Simulation summary

| Formula | Symmetry | observed | Method | Volume [Å³/atom] |
|---|---|---|---|---|
| Mn$_3$Bi$_2$Se$_6$ | C222, #21 | - | r2SCAN+rVV10 | 27 |
| Na2NiAlO4 | P-1 | - | r2SCAN+U | 10 |
| Li47N11Te7 | Cm | - | r²SCAN | 13 |
| Co$_5$F$_{14}$ | P$\bar{1}$, #2 | - | r2SCAN+U | 13 |
| ScCdCsS$_3$ | R3m, #160 | - | r²SCAN | 26 |
| In$_2$Ca$_4$Te$_5$ | P$\bar{3}$m1, #164 | - | r²SCAN | 33 |
| thallium jarosite (TlFe$_3$S$_2$O$_{14}$H$_6$) | - | TlFe3S2O14H6 (R32): volume = 10.48 Å³/atom (183 K, diffraction) | r²SCAN | 11 |
| Co4NiRh | P-6 | - | r²SCAN | 11 |
| ZnBaSiS$_4$ | Ama2, #40 | - | r2SCAN+rVV10 | 25 |
| Cr2TiO4F2 | P42/mnm | - | PBE | 11 |
| Ba$_3$BO$_3$P | P6$_3$/mmc, #194 | volume = 22.13 Å³/atom (diffraction) | PBE | 23 |
| Hg7Al2Cl8 | P-1 | - | r2SCAN+D4 | 27 |